Simulation summary

triclinic C<sub>14</sub>H<sub>8</sub>Ag<sub>2</sub>N<sub>8</sub> [P-1, No. 2]
functional: r²SCAN+rVV10
shear elastic modulus: 8.4 GPa
Young's modulus: 22.3 GPa
Poisson's coefficient ν: 0.34
density: 2.42 g/cm³
bulk modulus: 13.7 GPa
A^U: 9.9

kesterite-type SnZnCu<sub>2</sub>S<sub>4</sub>
functional: r2SCAN
shear elastic modulus: 32.1 GPa
Young's modulus: 84.5 GPa
Poisson's coefficient ν: 0.32
density: 4.60 g/cm³
bulk modulus: 77.1 GPa
A^U: 0.91
experiment: density = 4.6 g/cm³ (tetragonal), bulk modulus = 74 GPa (ordered kesterite, 300 K, high-pressure powder XRD)

tetragonal SnLaOSe<sub>2</sub> [P4/nmm, No. 129]
functional: r²SCAN+rVV10
shear elastic modulus: 22.8 GPa
Young's modulus: 59.2 GPa
Poisson's coefficient ν: 0.30
density: 6.07 g/cm³
bulk modulus: 35.7 GPa
A^U: 3.9

orthorhombic Ga<sub>3</sub>Y<sub>3</sub>Ge [Imm2, No. 44]
functional: r2SCAN
shear elastic modulus: 56.1 GPa
Young's modulus: 136 GPa
Poisson's coefficient ν: 0.21
density: 5.80 g/cm³
bulk modulus: 76.8 GPa
A^U: 0.24

monoclinic Al<sub>10</sub>PtBa<sub>3</sub>O<sub>20</sub> [C2/m, No. 12]
functional: r2SCAN
shear elastic modulus: 69.5 GPa
Young's modulus: 177 GPa
Poisson's coefficient ν: 0.28
density: 4.68 g/cm³
bulk modulus: 131 GPa
A^U: 0.15

hexagonal ordered Ti<sub>2</sub>Sn<sub>0.5</sub>Ge<sub>0.5</sub>C [P-6m2, No. 187]
functional: r2SCAN
shear elastic modulus: 108 GPa
Young's modulus: 264 GPa
Poisson's coefficient ν: 0.22
density: 6.00 g/cm³
bulk modulus: 156 GPa
A^U: 0.01

orthorhombic Ga<sub>4</sub>CuRhY<sub>2</sub> [Amm2, No. 38]
functional: r2SCAN
shear elastic modulus: 54.0 GPa
Young's modulus: 138 GPa
Poisson's coefficient ν: 0.28
density: 7.26 g/cm³
bulk modulus: 101 GPa
A^U: 0.70

monoclinic Ba<sub>3</sub>P<sub>3</sub>N<sub>7</sub> [P2/c, No. 13]
functional: r2SCAN
shear elastic modulus: 45.5 GPa
Young's modulus: 118 GPa
Poisson's coefficient ν: 0.30
density: 5.11 g/cm³
bulk modulus: 94.3 GPa
A^U: 1.6

cubic FeCoNi<sub>4</sub>S<sub>8</sub> [F-43m, No. 216]
functional: r2SCAN
shear elastic modulus: 36.0 GPa
Young's modulus: 94.8 GPa
Poisson's coefficient ν: 0.32
density: 4.59 g/cm³
bulk modulus: 86.7 GPa
A^U: 0.37

tetragonal In<sub>3</sub>ZnSr [I4mm, No. 107]
functional: r2SCAN
shear elastic modulus: 28.5 GPa
Young's modulus: 71.2 GPa
Poisson's coefficient ν: 0.25
density: 6.38 g/cm³
bulk modulus: 46.6 GPa
A^U: 0.07

tetragonal Ga<sub>3</sub>MgSr [I-4m2, No. 119]
functional: r2SCAN
shear elastic modulus: 41.1 GPa
Young's modulus: 97.6 GPa
Poisson's coefficient ν: 0.19
density: 4.85 g/cm³
bulk modulus: 51.9 GPa
A^U: 0.13

YTi2Ru3 [P4/mmm]
functional: r2SCAN
shear elastic modulus: 80.4 GPa
Young's modulus: 210 GPa
Poisson's coefficient ν: 0.31
density: 8.43 g/cm³
bulk modulus: 182 GPa
A^U: 0.55

tetragonal RuNi<sub>3</sub>Ti<sub>8</sub> [P4/mmm, No. 123]
functional: r2SCAN
shear elastic modulus: 71.7 GPa
Young's modulus: 187 GPa
Poisson's coefficient ν: 0.30
density: 6.24 g/cm³
bulk modulus: 156 GPa
A^U: 0.15

monoclinic AlGaV<sub>3</sub> [C2/m, No. 12]
functional: r2SCAN
shear elastic modulus: 79.5 GPa
Young's modulus: 195 GPa
Poisson's coefficient ν: 0.23
density: 5.77 g/cm³
bulk modulus: 118 GPa
A^U: 1.2

tetragonal MnMo<sub>8</sub> [I4/mmm, No. 139]
functional: r2SCAN
shear elastic modulus: 110 GPa
Young's modulus: 286 GPa
Poisson's coefficient ν: 0.30
density: 9.84 g/cm³
bulk modulus: 239 GPa
A^U: 0.15

Y4CoZn [C2/c]
functional: r2SCAN
shear elastic modulus: 20.7 GPa
Young's modulus: 54.5 GPa
Poisson's coefficient ν: 0.32
density: 5.16 g/cm³
bulk modulus: 49.3 GPa
A^U: 0.53